Simulation summary

At the r2SCAN level, HfThN3 (space group Pbam) shows a V/N of 14.3 Å³/atom. According to r2SCAN+rVV10, Tl2SeO3 (space group Cm) has a V/N of 19.6 Å³/atom. According to HSEsol, ZnNaSb (space group P-6m2) has a V/N of 27.1 Å³/atom. Experiment gives ZnNaSb (P4/nmm) a volume of 24.61 Å³/atom (diffraction). According to PBE, U2N2Se (space group P-3m1) has a V/N of 17.5 Å³/atom. At the r2SCAN level, CuVO3 (space group Im-3) shows a V/N of 9.4 Å³/atom. According to r2SCAN+U, VMn2O6 (space group Pbcn) has a V/N of 9.6 Å³/atom. According to PBE0, Zr6MgBi6F44 (space group F-43m) has a V/N of 18.8 Å³/atom. At the r2SCAN+rVV10 level, VFe2S4 (space group Cc) shows a V/N of 16.5 Å³/atom. According to r2SCANh, NaKO (space group Fddd) has a V/N of 17.6 Å³/atom. According to PBE, Ga2Co3Fe3 (space group Pn-3m) has a V/N of 11.7 Å³/atom. At the r2SCAN level, CdFe2S4 (space group Pc) shows a V/N of 22.6 Å³/atom. According to r2SCAN, Ir4Mn3 (space group Cmmm) has a V/N of 13.7 Å³/atom. At the r2SCAN+D4 level, SO2Cl4 (space group Fdd2) shows a V/N of 25.0 Å³/atom. According to r2SCAN+rVV10, PtHgO2 (space group C2/m) has a V/N of 14.6 Å³/atom. At the r2SCAN+rVV10 level, C28P10OCl6 (space group P1) (spin polarization neglected) shows a V/N of 15.1 Å³/atom. According to r2SCAN+U, NiSr2TeO6 (space group I4/m) has a V/N of 12.4 Å³/atom. As measured, NiSr2TeO6 (C2/m) has a volume of 12.34 Å³/atom (diffraction). According to r2SCAN, NiW2B2 (space group P4/mbm) has a V/N of 10.3 Å³/atom. At the r2SCAN level, PbAu3K2 (space group P63/mmc) shows a V/N of 25.7 Å³/atom. At the PBE level, GaCsSe2 (space group I-4) shows a V/N of 33.2 Å³/atom. At the r2SCAN level, CrMnRbSe2 (space group I-4m2) shows a V/N of 24.9 Å³/atom. At the r2SCAN level, PbSeO3 (space group P41) shows a V/N of 16.2 Å³/atom. Experimentally, PbSeO3 (P21/m) has a volume of 16.00 Å³/atom (diffraction). At the PBE level, RbHfNF2 (space group I4/mmm) shows a V/N of 16.4 Å³/atom. At the r2SCAN level, Al2RuNi3Ce2 (space group P3m1) shows a V/N of 17.0 Å³/atom. At the r2SCAN level, PdNaGe (space group I-42m) shows a V/N of 19.9 Å³/atom.